DFT results

We ran r2SCAN+rVV10 on SnPd4Te5Se5 [P3m1, No. 156] (uniaxial strain ∥ [1-100]: -2.25%) and found that its volume is 23.2 Å³/atom.

When Al3NO3 [R-3m] is calculated with PBEsol (remark: without LO-TO splitting), the top zone-centre optical mode is 862 cm^-1.

We ran SevenNet-l3i5 (machine-learned potential) on W3TiSi5 [Cm, No. 8] and found that its E_form is -0.41 eV/atom.

We ran PBEsol on CdSc2O4 [Fd-3m] and found that its total (electronic + ionic) dielectric constant is 16.5.

We ran MACE-MPA-0 (machine-learned potential) on ordered PbGe0.5Sn0.5 [P-4m2, No. 115] and found that its volume is 35.5 Å³/atom.

We ran PW91 on Sn3Pb3Si2 [P3m1, No. 156] (uniaxial strain ∥ [1-100]: +2%) (remark: doubtful: it includes the strain energy of another functional's geometry) and found that its strain-induced change in total energy is 2.755 meV atom⁻¹.

We ran HSE06@PBE on GeBr4 [P-43m] and found that its calculated band-gap energy is 3.49 eV.

When Pb2HfNbO6 [Pmm2, No. 25] is calculated with SevenNet-0 (machine-learned potential), the frequency of the lowest Γ-point optical mode (negative values denote imaginary frequencies) is -38.10 cm^-1.

We ran MACE-MPA-0 (machine-learned potential) on PtNi3Ge2Si2 [Pm, No. 6] and found that its shear modulus (VRH average) is 63.86 GPa, its modulus of elasticity (Hill average) is 167.4 GPa, its νH is 0.311, its polycrystalline longitudinal elastic wave velocity vl is 5.175 km s⁻¹, its transverse acoustic velocity vT in polycrystalline form is 2.712 km s⁻¹ and its Debye temperature derived from elastic moduli is 377.6 K.

When ordered Mg0.5Zn0.5Ga2O4 [F-43m, No. 216] is calculated with PBEsol, the calculated Eg^dir is 2.982 eV. In experiments on Mg0.5Zn0.5Ga2O4 (alloy, spinel, Fd-3m), the optical gap is 4.75 eV (single crystal, optical absorption).

We ran PBEsol on Sr2CaMoO6 [Fm-3m, No. 225] (pressurized to 1.5 GPa) and found that its frequency of the lowest Γ-point optical mode (negative values denote imaginary frequencies) is -186.9 cm^-1.

We ran optB88-vdW on ZrNbN2 [P-6m2, No. 187] ((0001) plane strained biaxially by -0.5%) and found that its density of states N(E) averaged over approximately EF ± 0.2 eV is 0.374 states/eV per atom, its average Fermi velocity is 4.186 10⁵ m/s, its strain-induced change in total energy is 0.952 meV atom⁻¹ and its mean in-plane stress (negative in compression) is -3.145 GPa.

We ran PBE on HfNb2CN2 [P3m1, No. 156] ((11-20) plane strained biaxially by +1%) and found that its calculated band-gap energy is 0.00 eV.

We ran PBE on zinc blende cadmium(II) telluride [F-43m, No. 216] and found that its volumetric mass density is 5.499 g/cm^3, its average nearest-neighbor distance is 2.866 Å, its a is 6.618 Å and its d_min(Cd–any atom) is 2.866 Å. In experiments on it, the density is 5.87 g/cm³ (cubic, 300 K) and a = 6.482 Å (zinc blende).

When AuSn3 [Fm-3m, No. 225] is calculated with PBE, the volume is 25.0 Å³/atom.

When ordered Ta0.5Nb0.5Se4 [P422, No. 89] is calculated with PBE, the elastic stiffness c33 is 127.1 GPa and the elastic stiffness c44 is 25.21 GPa.

We ran PBEsol on FeNi3B4 [Pm, No. 6] (sheared by +3.6% between the [010] and [001] axes) and found that its average nearest-neighbor distance is 1.931 Å, its shortest B–neighbor distance in the first coordination shell is 1.773 Å and its maximum first-shell B–neighbour separation r_max is 1.821 Å.

When DyFeCo4 [P-6m2, No. 187] ((0001) plane strained biaxially by +0.5%) is calculated with PBEsol, the volume is 13.2 Å³/atom.

When TiTaSi2 [Pmm2, No. 25] (pressurized to 2.5 GPa) is calculated with PET-MAD-S 1.6 (machine-learned potential), the volume is 14.8 Å³/atom.

We ran PBE on Fe9Rh3B4 [Pm] and found that its maximum spin magnetic moment on a single atom is 2.500 μ_B.

When Si2GeN4 [P1, No. 1] (uniaxial strain ∥ [010]: +1%) is calculated with PET-OMat-S (machine-learned potential), the volume is 11.4 Å³/atom.

When HfWN2 [P-6] is calculated with PET-OMat-S (machine-learned potential), the elastic stiffness c44 is 163.8 GPa, the νH is 0.281, the polycrystalline longitudinal elastic wave velocity vl is 5.895 km s⁻¹, the transverse acoustic velocity vT in polycrystalline form is 3.256 km s⁻¹ and the Debye temperature derived from elastic moduli is 475.9 K.

When AuLi3Se2 [Cmme] is calculated with PET-OMat-S (machine-learned potential) (remark: without LO-TO splitting), the top zone-centre optical mode is 510 cm^-1.

When tetragonal InTe [I4/mcm] (at 4 GPa) is calculated with revPBE, the volume is 30.6 Å³/atom. Experimentally, InTe (Fm-3m) at ambient pressure has a volume of 29.22 Å³/atom (diffraction).